Simulation summary

Formula; Symmetry; experiment; Method; Remark; Formation energy from the elements [eV/atom]
Zr4SiC2Sb; P-6m2; -; MACE-MPA-0 (machine-learned potential); -; -0.79
cubic Sr2Si; Fm-3m; Sr2Si (Pnma): formation enthalpy -119.1 kJ/mol (powder, 298 K, Knudsen effusion mass spectrometry and weight loss); RPA@r²SCAN; -; -0.43
Mg3Hg2Te5; R3m; -; PET-MAD-S 1.6 (machine-learned potential); -; -0.73
NbWSe2Te2; P3m1; -; rVV10; -; -0.37
CoNi3Pd2; P2/m; -; SevenNet-l3i5 (machine-learned potential); -; 0.04
InGa3P3Sb; R3m; -; r²SCAN+SOC; -; -0.35
InGaS2; C2/c; -; MACE-MPA-0 (machine-learned potential); -; -0.54
BeCdZn2Te4; R3m; -; WC; doubtful: it includes the strain energy of another functional's geometry; -0.33
PtInSi; F-43m; -; DFT (PBEsol); -; -0.36
Ti2SSeTe2; Pm; -; optB88-vdW; -; -1.12
AgSbS; C2/m; -; r²SCAN+D4+SOC; -; -0.09
BaCaCdAs2; Cmc21; -; DFT-LDA; doubtful: it includes the strain energy of another functional's geometry; -1.02